First-principles data

When unstrained InN (P63mc) is measured, the volume is 15.39 Å³/atom (diffraction). Within PET-OMat-S+D3(BJ) (machine-learned potential), InN (indium nitride) (under biaxial strain of +2% in the (0001) plane) is found to have a V/N of 16.1 Å³/atom.
Experimentally, Sn4Ir (I41/acd) has a volume of 22.66 Å³/atom (diffraction). Sn$_4$Ir (Ccce) was studied in GGA-PBEsol, where its V/N equals 22.8 Å³/atom.
Within GGA-PBEsol, HgTe2I (Pmma) is found to have an electronic DOS in a window of about ±0.2 eV centered on the Fermi energy of 0.422 states/eV per atom.
As measured, Mn3Ge (hexagonal, breathing kagome, P63/mmc) has an ordered moment of 2.2 μB (for Mn, 10 K, polarized neutron diffraction). Mn$_3$Ge (Pm$\bar{3}$m) was studied in AM05, where its electronic DOS in a window of about ±0.2 eV centered on the Fermi energy equals 1.155 states/eV per atom, its average band velocity magnitude at E$_F$ equals 1.874 10⁵ m/s, its spin polarization around the Fermi energy equals 65.29 % and its maximum spin magnetic moment on a single atom equals 1.639 μ_B.